## Ga4NP2As (No. 25), neutral antisite P on the N sublattice, simulation box of 32 atoms
revM11 results
computed widest gap near the Fermi level: 5.542 eV
computed gap between filled and empty levels: 5.542 eV

## CsAuZnTe2 (C2/m)
hybrid DFT (HSE06) results
computed widest gap near the Fermi level: 2.156 eV
computed gap between filled and empty levels: 2.156 eV

## cubic pyrochlore calcium pyroniobate, substitutional Y impurity at the Ca site, on 1 of 8 sublattice sites
DFT (r2SCAN) results
remark: doubtful: the moment doesn't fit the electron count, so bands are partly filled on this k-mesh
computed widest gap near the Fermi level: 2.160 eV
computed gap between filled and empty levels: 0.000 eV
expt.: undoped Ca2Nb2O7 (phase not stated): band gap = 4.3 eV (powder)

## Ba2OTe (No. 129), substitutional Sb impurity at the Te site, 25% Sb doping
DFT (PBEsol) results
remark: doubtful: the moment doesn't fit the electron count, so bands are partly filled on this k-mesh
computed widest gap near the Fermi level: 0.999 eV
computed gap between filled and empty levels: 0.000 eV
expt.: undoped Ba2OTe (P4/nmm): optical gap = 3.0 eV (approximate value)

## MgZn7SSe7 (No. 8), neutral Cu in an interstitial position, simulation box of 32 atoms
hybrid DFT (HSE06) results
computed widest gap near the Fermi level: 2.306 eV
computed gap between filled and empty levels: 0.000 eV

## Cs3PtH5 (No. 127), substitutional Ag impurity at the Pt site, on 1 of 4 sublattice sites
hybrid DFT (HSE06) results
remark: doubtful
computed widest gap near the Fermi level: 1.359 eV

## ilmenite-type magnesium metagermanate, substitutional Au impurity at the Ge site, on 1 of 14 sublattice sites
r²SCAN+rVV10 results
computed widest gap near the Fermi level: 1.590 eV
computed gap between filled and empty levels: 1.081 eV
expt.: undoped MgGeO3 (Pbca): optical gap = 5.68 eV (polycrystal, 295 K, diffuse reflectance)

## HfTiSnS6 (P3m1), Zr substituting for Hf, 1 in 4
DFT (r2SCAN) results
remark: doubtful: the cells may differ in a second way, such as a distortion that only some of them made, so their differences needn't come from the stated change
computed widest gap near the Fermi level: 0.761 eV
computed gap between filled and empty levels: 0.761 eV

## double perovskite strontium aluminum tantalate, substitutional Ir impurity at the Ta site, on 1 of 4 sublattice sites
DFT (PBEsol) results
computed widest gap near the Fermi level: 2.546 eV
computed gap between filled and empty levels: 0.000 eV

## Y2ScInN4 (No. 12), substitutional Sn impurity at the In site, on 1 of 4 sublattice sites
hybrid DFT (HSE06) results
computed widest gap near the Fermi level: 1.884 eV
computed gap between filled and empty levels: 0.000 eV

## Mg2SiO4 (P-3m1), In substituting for Si, 12.5% In
hybrid DFT (HSE06) results
computed widest gap near the Fermi level: 3.797 eV
computed gap between filled and empty levels: 2.092 eV
net spin moment of the cell: 1 μB
largest spin moment on one atom: 0.844 μB
expt.: undoped Mg2SiO4 (forsterite, Pnma): band gap = 8.7 eV (300 K, normal-incidence specular reflectance)

## Ca2Al2Se5 (No. 164)
DFT-LDA results
computed widest gap near the Fermi level: 0.614 eV
computed gap between filled and empty levels: 0.614 eV

## Mg3Zn5S5Se3 (No. 156), neutral F in an interstitial position, simulation box of 48 atoms
LC-ωPBE results
computed widest gap near the Fermi level: 3.662 eV
computed gap between filled and empty levels: 0.000 eV

## CaPbTi2O6 (No. 38), neutral O vacancy (site 3 of 4), simulation box of 30 atoms
DFT (PBEsol) results
computed widest gap near the Fermi level: 1.636 eV
computed gap between filled and empty levels: 0.421 eV

## RhAlCl6, substitutional Ni impurity at the Rh site in a sheet, on 1 of 4 sublattice sites
r²SCAN+rVV10 results
computed widest gap near the Fermi level: 2.014 eV
computed gap between filled and empty levels: 0.000 eV

## Ca2Ga2O5 (Ima2), Pb substituting for Ca, 1 in 8
hybrid DFT (HSE06) results
computed widest gap near the Fermi level: 3.734 eV
computed gap between filled and empty levels: 3.734 eV

## PdSnSe4, neutral antisite Se on the Sn sublattice in a sheet, simulation box of 36 atoms
hybrid DFT (HSE06) results
computed widest gap near the Fermi level: 1.214 eV
computed gap between filled and empty levels: 1.214 eV

## CsCrTe2 (No. 160), neutral Te vacancy (site 1 of 2), simulation box of 28 atoms
DFT (PBEsol) results
remark: doubtful
computed widest gap near the Fermi level: 0.218 eV

## zinc-blende gallium nitride (No. 216)
SCAN results
computed widest gap near the Fermi level: 2.223 eV
computed gap between filled and empty levels: 2.223 eV
expt.: band gap = 3.3 eV (zincblende, 0 K)

## CsNaCuP (No. 11)
hybrid DFT (HSE06) results
computed widest gap near the Fermi level: 1.373 eV
computed gap between filled and empty levels: 1.373 eV

## Cs2Pd2CoS4 (No. 69)
r²SCAN+rVV10 results
computed widest gap near the Fermi level: 0.579 eV
computed gap between filled and empty levels: 0.579 eV

## CdZn3Se4 (No. 38)
WC results
computed widest gap near the Fermi level: 0.773 eV
computed gap between filled and empty levels: 0.773 eV
expt.: CdZn3Se4 (alloy, F-43m): band gap = 2.46 eV (film, 15 K, photoluminescence)

## wurtzite-stannite Ag2HgSnS4, substitutional Se impurity at the S site (site 2 of 3), on 1 of 16 sublattice sites
hybrid DFT (HSE06) results
computed widest gap near the Fermi level: 1.022 eV
computed gap between filled and empty levels: 1.022 eV
expt.: undoped Ag2HgSnS4 (wurtzite-stannite, Pmn21): band gap = 1.32 eV

## barium zinc pyrophosphate (No. 2), substitutional Sb impurity at the Zn site, on 1 of 4 sublattice sites
DD-RSH-CAM results
computed widest gap near the Fermi level: 4.145 eV
computed gap between filled and empty levels: 4.145 eV
net spin moment of the cell: 1 μB
largest spin moment on one atom: 0.242 μB

## CsRbHgTe (No. 216), neutral antisite Rb on the Cs sublattice, simulation box of 32 atoms
PBE0 results
computed widest gap near the Fermi level: 3.069 eV
computed gap between filled and empty levels: 3.069 eV

## Ga8P3As5 (No. 8)
HISS results
computed widest gap near the Fermi level: 2.244 eV
computed gap between filled and empty levels: 2.244 eV

## yttrium fluoroselenide (No. 11), substitutional Sb impurity at the Se site (site 4 of 4), on 1 of 16 sublattice sites
PBE0 results
remark: doubtful: the run may have ended in a false, metastable or unconverged electronic or spin state
computed widest gap near the Fermi level: 1.660 eV
computed gap between filled and empty levels: 0.326 eV

## ScInGaN3 (No. 5), neutral O in an interstitial position, simulation box of 36 atoms
DFT (PBEsol) results
computed widest gap near the Fermi level: 1.948 eV
computed gap between filled and empty levels: 1.948 eV

## Hf2S3Te, neutral S vacancy (site 1 of 3) in a sheet, 36-atom cell
hybrid DFT (HSE06) results
computed widest gap near the Fermi level: 0.699 eV
computed gap between filled and empty levels: 0.000 eV

## Li2ThTl2S4 (No. 12)
DD-RSH-CAM results
computed widest gap near the Fermi level: 2.857 eV
computed gap between filled and empty levels: 2.857 eV

## CdGa2SiO6 (No. 164)
hybrid DFT (HSE06) results
computed widest gap near the Fermi level: 2.060 eV
computed gap between filled and empty levels: 2.060 eV

## A-lanthanum oxide, substitutional Si impurity at the O site (6-fold site), 16.7% Si doping
rSCAN results
computed widest gap near the Fermi level: 0.863 eV
computed gap between filled and empty levels: 0.000 eV
expt.: undoped La2O3 (P-3m1): band gap = 5.7 eV